Calculated properties

GaAuU [P6₃/mmc, #194] by r2SCAN → near-Fermi-level density of states (DOS, window half-width ≈ 0.2 eV) 0.667 states/eV per atom, electron spin polarization in an energy window around E_F 46.55 %, highest spin moment of any atom 2.509 Bohr magnetons
Sc4Ag2InAl [R-3m] by r2SCAN+rVV10 → near-Fermi-level density of states (DOS, window half-width ≈ 0.2 eV) 0.656 states/eV per atom
diyttrium carbide electride [R-3m, #166], +1.8% [0001]/[11-20] shear strain by PBEsol → near-Fermi-level density of states (DOS, window half-width ≈ 0.2 eV) 0.930 states/eV per atom, ⟨v_F⟩ 2.299 10⁵ m/s, energy difference ΔE with respect to the unstrained lattice 0.241 meV atom⁻¹, tangential stress 0.205 GPa
Pd4Al [I4/m], on the lattice of Ni4Al by MS-PBEl → near-Fermi-level density of states (DOS, window half-width ≈ 0.2 eV) 0.509 states/eV per atom
NiYO₂ [P4/mmm, #123], keeping the LaNiO₂ lattice by LDA → near-Fermi-level density of states (DOS, window half-width ≈ 0.2 eV) 0.334 states/eV per atom, ⟨v_F⟩ 4.743 10⁵ m/s
Al₂Pd₅Lu [I4/mmm, #139] by MVS → near-Fermi-level density of states (DOS, window half-width ≈ 0.2 eV) 0.257 states/eV per atom
Cu₆Sc₂Ge [C2/m, #12], external pressure of 3 GPa by TASK → near-Fermi-level density of states (DOS, window half-width ≈ 0.2 eV) 0.433 states/eV per atom
ZnPt₂CaGe [P4/nmm, #129] by LDA → near-Fermi-level density of states (DOS, window half-width ≈ 0.2 eV) 0.490 states/eV per atom
Rb2HgF6 [Fm-3m], -0.8% uniaxial strain along [001] by r2SCAN (remark: doubtful: the average over energy may be far from the value at the Fermi level itself, and can even change the other way) → near-Fermi-level density of states (DOS, window half-width ≈ 0.2 eV) 0.958 states/eV per atom
CsCl-type iron monosilicide by LDA (remark: doubtful) → near-Fermi-level density of states (DOS, window half-width ≈ 0.2 eV) 0.311 states/eV per atom, ⟨v_F⟩ 1.681 10⁵ m/s
Cr₂B (dichromium boride) [I4/mcm, #140], external pressure of 1.5 GPa by LDA (VWN) → near-Fermi-level density of states (DOS, window half-width ≈ 0.2 eV) 0.892 states/eV per atom
L10 NiPt [P4/mmm], +1.2% biaxial strain in the (100) plane by r2SCAN → near-Fermi-level density of states (DOS, window half-width ≈ 0.2 eV) 1.016 states/eV per atom, ⟨v_F⟩ 4.060 10⁵ m/s, electron spin polarization in an energy window around E_F -63.34 %, highest spin moment of any atom 0.959 Bohr magnetons, energy difference ΔE with respect to the unstrained lattice 4.342 meV atom⁻¹, ⟨σ_∥⟩ (tension positive) 4.432 GPa [experimental value: unstrained Ni0.5Pt0.5 (alloy, Fm-3m): ordered moment 0.28 μB (for Ni, magnetic diffuse neutron scattering)]